First-principles data

| Formula | Space group | Case | experiment | Theory | Remark | Result |
|---|---|---|---|---|---|---|
| PtV₃Zr₂ | P6₃/mmc, hexagonal | neutral platinum-on-zirconium antisite defect, 36-atom cell, chemical potentials of the pure elements | - | optB88-vdW | doubtful: it includes the strain energy of another functional's geometry | defect formation energy -0.13 eV |
| Nb₄Ba₅O₁₅ | P3̄m1, trigonal | substitutional lithium on the niobium site (3-fold site), 1 of 4 replaced | - | GGA-PBEsol | - | net spin magnetization integrated over the cell 2 Bohr magnetons; largest on-site spin moment 0.579 Bohr magnetons |
| TaW2 | C2/m | - | - | GGA-PBEsol | - | average DOS within approximately ±0.2 eV of the Fermi level 0.403 states/eV per atom |
| Co2FeAl | Fm-3m | Pt substituting for Fe, 1 in 8 | - | PBEsol+DMFT | - | maximum long-time d-shell magnetic moment in the paramagnetic phase 2.602 Bohr magnetons; max. d-shell μ_inst 2.809 Bohr magnetons |
| Ti₂BiNaO₆ | P4mm, tetragonal | neutral oxygen vacancy (4-fold site), 30-atom cell, chemical potentials of the pure elements | - | TPSS | doubtful: it includes the strain energy of another functional's geometry | defect formation energy 4.25 eV |
| Pt₆Ba₂SiAs | R3̄m, rhombohedral | (112̄0) surface plane, 6.7 Å thick layer | - | r²SCAN | - | workfunction 4.31 eV |
| YSc3In2N6 | C2 | neutral Sc vacancy (site 2 of 3), 36-atom cell | - | r²SCAN | - | net spin magnetization integrated over the cell 2.999 Bohr magnetons; largest on-site spin moment 0.456 Bohr magnetons |
| RuCo₂Ti₃Si₃ | Amm2, orthorhombic | - | - | SCAN | doubtful: it includes the strain energy of another functional's geometry | mixing energy relative to TiCoSi and TiRuSi in the P6̄2m structure 6.609 meV/atom |
| Pd₃IrGe₂Si₂ | Pm, monoclinic | substitutional arsenic on the germanium site (site 2 of 2), 25% As doping | - | optB88-vdW | - | average DOS within approximately ±0.4 eV of the Fermi level 0.291 states/eV per atom |
| In4TeSe2S | Pm | - | - | optPBE-vdW | - | computed electronic gap between occupied and empty levels 0.105 eV |
| TaKO₃ | R3̄, rhombohedral | neutral potassium vacancy, 40 atoms per supercell | - | LDA | doubtful: the moment doesn't fit the electron count, so bands are partly filled on this k-mesh | net spin magnetization integrated over the cell 0.897 Bohr magnetons; largest on-site spin moment 0.049 Bohr magnetons |
| AlGa₃N₂As₂ | Pm, monoclinic | neutral aluminum vacancy, 32-atom cell, chemical potentials of the pure elements | - | r2SCAN+SOC | doubtful: it includes the strain energy of another functional's geometry | defect formation energy 1.47 eV |
| TaRu2RhAl2 | P4mm | neutral Rh vacancy (site 2 of 2), 48-atom cell, from the pure elements | - | GGA-PBEsol | - | defect formation energy 2.94 eV |
| MoCaSr₂O₆ | P2₁/c, monoclinic | - | band gap = 2.7 eV (powder, diffuse reflectance) | r²SCAN | - | computed widest band gap in the vicinity of the Fermi level 2.775 eV; computed electronic gap between occupied and empty levels 2.775 eV |
| RuNiLaBaO₆ | I4̄, tetragonal | (1 0 0) surface plane, 11.1 Å thick layer | - | GGA-PBEsol | doubtful: two programs disagree under PBEsol | average DOS within approximately ±0.2 eV of the Fermi level 0.280 states/eV per atom; spin polarization near the Fermi level 17.75 % |
| La₂Sr₃BaO₆ | C2, monoclinic | - | - | r²SCAN | - | average DOS within approximately ±0.4 eV of the Fermi level 0.268 states/eV per atom; mixing energy relative to Ba₂LaO₃ and Sr₂LaO₃ in the Immm structure 5.976 meV/atom |